Calculated properties

Task: estimate the SevenNet-l3i5 (machine-learned potential) result for ordered Hf1.5Zr0.5N (Amm2).
Answer: mean atomic volume 15.8 Å3/atom

Task: estimate the rev-vdW-DF2 result for CrWO6 (Amm2).
Answer: E_form -1.95 eV per atom

Task: estimate the PBEsol result for TaVO5 (I4mm) (at 5 GPa).
Answer: calculated VBM–CBM gap 0.20 eV

Q: What does LDA give for fluorite-type NiSi2 (remark: without LO-TO splitting)?
A: The highest-frequency Γ mode without LO–TO splitting is 343 cm^-1.

Q: What does LDA give for Ru3O4 (Fd-3m)?
A: The N(E) within ~0.4 eV of E_F is 1.127 states/eV per atom, the spin polarisation of the electronic states near the Fermi level is -10.01 % and the maximum local spin moment is 0.360 Bohr magnetons.

Q: What does LDA give for SnCSi2O8 (Pmmm)?
A: The calculated VBM–CBM gap is 0.00 eV.

Task: estimate the PBE result for GaInO3 (Cm) (uniaxially strained by -2.4% along [010]).
Answer: harmonic mean of the directional hole effective masses 3.884 mₑ, E(ε) − E(0) 4.213 meV per atom and uniaxial normal stress (compression negative) -4.515 GPa

Task: estimate the r²SCAN+rVV10 result for Pd4SnTe5Se5 (P3m1) (uniaxially strained by -1.5% along [1-100]).
Answer: mean atomic volume 23.2 Å3/atom

Q: What does PBEsol give for In6NI3 (Fm-3m)?
A: The E_form is 0.15 eV per atom.

Q: What does PBE give for ferroelectric NaNO2?
A: The lowest zone-center optical phonon frequency (negative if imaginary) is 128.2 cm^-1.

When SiC (3-layer polytype, F-43m) is measured, the highest zone-centre phonon is 795 cm⁻¹ (Raman).
Task: estimate the PET-OMAD-S (machine-learned potential) result for SiC (R-3m) (remark: without LO-TO splitting).
Answer: highest-frequency Γ mode without LO–TO splitting 951 cm^-1

Task: estimate the LDA result for PtVS2Se2 (P2/m).
Answer: N(E) within ~0.2 eV of E_F 0.498 states/eV per atom, spin polarisation of the electronic states near the Fermi level 63.63 % and maximum local spin moment 1.117 Bohr magnetons

Q: What does PBE+D2 give for SnSi4C5 (P3m1)?
A: The calculated VBM–CBM gap is 0.62 eV.

Task: estimate the SevenNet-l3i5 (machine-learned potential) result for BiAlSr2O6 (P4/mmm).
Answer: bulk modulus B 125 GPa

Task: estimate the MACE-MPA-0 (machine-learned potential) result for InPd2Sb (Pmma).
Answer: lowest zone-center optical phonon frequency (negative if imaginary) 14.93 cm^-1

Task: estimate the MACE-MPA-0 (machine-learned potential) result for Al2GeSiO7 (Cm).
Answer: lowest zone-center optical phonon frequency (negative if imaginary) 43.75 cm^-1